First-principles data

cubic Ag2O in Fm-3m, No. 225 | DFT (r2SCAN) (remark: without LO-TO splitting) | highest zone-center phonon: 108 cm-1 [experiment: Ag2O (Pn-3m): highest zone-centre phonon = 540 cm⁻¹ (powder, 300 K, far-infrared absorption)]
monoclinic CsH5K2Rb2 in C2/m, No. 12 | HSE12s+SOC | calculated smallest direct gap: 3.788 eV